| compound | symmetry | case | method | result | experiment |
|---|---|---|---|---|---|
| triclinic Ca4MgSn5F30 | P-1 | - | r2SCAN, averaged at 300 K, over all directions | ⟨m_h*⟩ 35.97 m₀ | - |
| tetragonal Cs2Ru8Ir4Al7Ge3Si2 | I4/mmm | - | r2SCAN+rVV10 | shear modulus 51 GPa; Young's modulus 123 GPa | - |
| hexagonal Zr3Ta2Ga3C | P63/mcm | (0001) surface plane | DFT (r2SCAN) | work function Φ 3.63 eV | - |
| Sc2Zr3MoN6 | Cmmm | - | DFT (PBEsol) | net spin moment 0.00 μB per atom | - |
| trigonal NaYZn2S4 | P-3m1 | (0001) surface plane | r2SCAN+rVV10 | γ_surf 0.69 J m⁻² | - |
| Cd3(BO3)N | R3m | - | DFT (r2SCAN) | formation energy per atom -1.17 eV atom⁻¹ | - |
| tetragonal Na2ZnSn2As4 | P-4m2 | - | r2SCAN+rVV10 | net spin moment 0.00 μB per atom | - |
| trigonal Zn16GaZr18N36 | P3m1 | - | DFT (r2SCAN) | formation energy per atom -1.10 eV atom⁻¹ | - |
| tetragonal Ba4AgCu3S4F4 | P-42m | - | hybrid DFT (HSE06) | average volume per atom 19.8 A^3/atom | - |
| LiCaLaWO6 | P-1 | (01-1) surface | DFT (r2SCAN) | ionization potential 5.34 eV | - |
| infinite-layer LaNiO2 | - | - | DFT (r2SCAN) | average volume per atom 13.1 A^3/atom | - |
| tetragonal HfGe2O6 | P42/mnm | - | G₀W₀@r2SCAN (with r2SCAN's spin-orbit coupling added) | computed smallest direct gap from G0W0 with spin-orbit coupling 4.93 eV; lowest direct bandgap relative to the fundamental bandgap (one-shot GW with spin-orbit interaction) 0.00 eV | - |
| triclinic Sc3Ge6SbTe12 | P-1 | - | r2SCAN+rVV10 | ρ 5.77 g/cm³; cohesive energy E_c 3.66 eV atom⁻¹ | - |
| tetragonal Co14Ni | P42/mnm | - | DFT (r2SCAN) | computed E_g 0.00 eV | - |
| monoclinic LiNiTi(PO4)2 | P21/m | - | r2SCAN+U | ρ 3.60 g/cm³ | - |
| eulytine (Bi4Si3O12) | - | - | DFT (r2SCAN) | ρ 6.74 g/cm³; formation energy ΔE_cp relative to the most competing phases -24 meV per atom; cohesive energy E_c 5.19 eV atom⁻¹ | density 6.6 g/cm³ (eulytite) |
| tetragonal Ta4Nb4InSe3 | P4mm | - | optB88-vdW | ρ 10.51 g/cm³; formation energy ΔE_cp relative to the most competing phases 45 meV per atom; density of states at the Fermi level 0.75 per eV per atom | - |
| tetragonal Sr2ZrGeO6 | I4/m | hydrogen in an interstitial position (H_i) | DFT (r2SCAN) | binding energy of a single interstitial H atom -3.17 eV; partial atomic volume of a single added H atom 3.9 Å³; net cell magnetic moment change ΔM for one added H atom 1 Bohr magnetons | - |
| orthorhombic TlAl7Cr8Sb8O48 | Cmm2 | - | r2SCAN+U | shear modulus 107 GPa; Young's modulus 277 GPa | - |
| Be3BN3 | P63/mmc | - | DD-RSH-CAM | computed DD-RSH-CAM direct–fundamental gap difference E_g,dir − E_g 1.03 eV | - |
| Na2SnO3 | C2/c | - | hybrid DFT (HSE06) | computed E_g 4.39 eV | band gap 4.2 eV (powder, diffuse reflectance at room temperature) |
| HfZrO4 | Pban | - | DFT (r2SCAN) | bulk modulus B_0 193 GPa | - |
| Zr7AgGa2 | P4/mmm | (001) surface | DFT (PBEsol) | γ_surf 1.54 J m⁻² | - |
| SrIr2P2 | Pnma | - | r2SCAN+rVV10 | bulk modulus B_0 120 GPa | - |